DFT (PBEsol) run on Fe₃CoPt₃Ni₅ (space group No. 47) finished: a-axis length = 3.635 Å, cell length b = 3.654 Å, cell length c = 10.79 Å, density ρ = 12.80 g cm⁻³, avg. NN distance rNN = 2.512 Å, shortest Pt–X distance (X in the first shell) = 2.560 Å
DFT (PBEsol) run on SiC₃ (space group No. 44), +1% uniaxial strain along [100] finished: a-axis length = 2.806 Å, cell length b = 9.420 Å, cell length c = 4.913 Å, density ρ = 3.279 g cm⁻³, avg. NN distance rNN = 1.625 Å, shortest Si–X distance (X in the first shell) = 1.837 Å
rev-vdW-DF2 run on VSnPtSe6 (space group P3m1) finished: a-axis length = 3.719 Å, cell length c = 16.93 Å, density ρ = 6.868 g cm⁻³, avg. NN distance rNN = 2.596 Å
rev-vdW-DF2 run on Ge₃Sn₂C₃ (space group No. 156), at 4 GPa finished: a-axis length = 2.958 Å, cell length c = 16.32 Å, density ρ = 6.599 g cm⁻³, avg. NN distance rNN = 2.041 Å, shortest Sn–X distance (X in the first shell) = 2.201 Å, distance from tin to the furthest atom in its first coordination sphere = 2.958 Å
DFT (PBE) run on CoNiGeSi (space group No. 4) finished: a-axis length = 4.565 Å, cell length b = 4.589 Å, cell length c = 4.585 Å, density ρ = 7.552 g cm⁻³, avg. NN distance rNN = 2.357 Å, β (conventional cell) = 90.89 °
DFT (PBEsol) run on bismuth (space group No. 51) finished: a-axis length = 6.342 Å, cell length b = 3.221 Å, cell length c = 3.255 Å, density ρ = 10.44 g cm⁻³, avg. NN distance rNN = 3.216 Å [experimental value: Bi (R-3m): density = 9750 kg/m³ (at STP)]
DFT (PBEsol) run on InGaAlAs₃ (space group No. 156) finished: a-axis length = 4.110 Å, cell length c = 10.07 Å, density ρ = 4.918 g cm⁻³, avg. NN distance rNN = 2.479 Å
DFT (PBE) run on Ba₂SrO₃ (space group No. 164), at 4 GPa finished: a-axis length = 3.806 Å, cell length c = 9.366 Å, density ρ = 5.797 g cm⁻³, avg. NN distance rNN = 2.677 Å, shortest O–X distance (X in the first shell) = 2.619 Å, distance from oxygen to the furthest atom in its first coordination sphere = 2.735 Å
DFT (PBE) run on HfZr₂TiO₈ (space group No. 8) finished: a-axis length = 11.20 Å, cell length b = 3.974 Å, cell length c = 7.913 Å, density ρ = 5.410 g cm⁻³, avg. NN distance rNN = 2.017 Å, β (conventional cell) = 110.7 °
DFT (PBE) run on orthorhombic NiGe (space group Pnma) finished: a-axis length = 5.392 Å, cell length b = 3.486 Å, cell length c = 5.842 Å, density ρ = 7.944 g cm⁻³, avg. NN distance rNN = 2.353 Å, shortest Ni–X distance (X in the first shell) = 2.353 Å [experimental value: a = 5.4, b = 3.45, c = 5.85 Å (powder, X-ray diffraction, on the paper's own axes)]
PBE+U run on Eu₂Zn₅Si₃ (space group No. 99) finished: a-axis length = 4.232 Å, cell length c = 10.63 Å
r2SCAN meta-GGA run on Na3LiNb4O12 (space group C2), -0.75% biaxial strain in the (001) plane finished: a-axis length = 5.513 Å, cell length b = 8.952 Å, cell length c = 10.79 Å, density ρ = 3.988 g cm⁻³, avg. NN distance rNN = 1.970 Å, shortest O–X distance (X in the first shell) = 1.872 Å